How well do first-principles methods describe C4H4N4O2Zn (P21/c)?

Volume: calculated: r2SCAN+rVV10 9.8 Å³/atom | experiment: 10.32 Å³/atom (293 K, diffraction)